Computed values

orthorhombic CdBeSeTe in Pmm2, orthorhombic was studied in HSE06 hybrid DFT, where its calculated band-gap energy equals 1.8 eV. delafossite CuScO2 in R-3m, rhombohedral (ε_[0001] = -2.4%, uniaxial) was studied in sX-LDA, where its calculated band-gap energy equals 4.0 eV. Experimentally, unstrained CuScO2 (3-layer polytype, R-3m) has an optical gap of 3.88 eV (powder, UV-vis absorption spectra). Within DFT (PBEsol), tetragonal Al5CoTa in P4/mmm, tetragonal (remark: without LO-TO splitting) is found to have a highest Γ-point phonon frequency of 391 cm⁻¹. Within DFT (PBEsol), orthorhombic BAl3P3Sb in Amm2, orthorhombic is found to have an atomic volume of 20 Å³/atom. Within HSE06 hybrid DFT, Ba2N2Br in C2/c (-0.8% uniaxial strain along [100]) is found to have a calculated band-gap energy of 0.0 eV. Within DFT (PBEsol), monoclinic Sr2Ba2AsSbBr2 in P2/m, monoclinic is found to have a formation energy from the elements of -1.6 eV/atom. Within r2SCAN meta-GGA, trigonal TaMoCN in P31m, trigonal is found to have an atomic volume of 11 Å³/atom. trigonal Ag2ScYGe2 in P3m1, trigonal was studied in HSE06 hybrid DFT, where its electronic density of states near the Fermi level (within about 0.2 eV) equals 0.110 states/eV per atom, its Hill-averaged shear modulus G_H equals 51.21 GPa, its isotropic Young's modulus in the Voigt–Reuss–Hill (VRH) scheme equals 129.2 GPa, its elastic constant C11 equals 173.0 GPa, its elastic constant C12 equals 85.06 GPa and its elastic constant C13 equals 44.65 GPa. orthorhombic ordered In0.25Al0.75As in Pmm2, orthorhombic was studied in DFT-LDA, where its atomic volume equals 24 Å³/atom. Within DFT (PBEsol), tetragonal CoRu2Mo in P4/mmm, tetragonal (using the TaRu2Co cell parameters) is found to have an electronic density of states near the Fermi level (within about 0.2 eV) of 0.914 states/eV per atom, an average electron speed at the Fermi level of 3.995 10⁵ m/s, a maximum spin magnetic moment on a single atom of 0.000 μ_B, an unscreened plasma energy averaged over polarisation directions of 5.952 eV, an intraband plasma frequency ω_p (E ∥ ab) of 6.115 eV and a ħω_p,c of 5.610 eV. orthorhombic Zn6Pd3Ti2Zr in Imm2, orthorhombic was studied in WC, where its atomic volume equals 15 Å³/atom. tetragonal AlAg2 in I4/mmm, tetragonal was studied in HSE06 hybrid DFT, where its calculated band-gap energy equals 0.0 eV.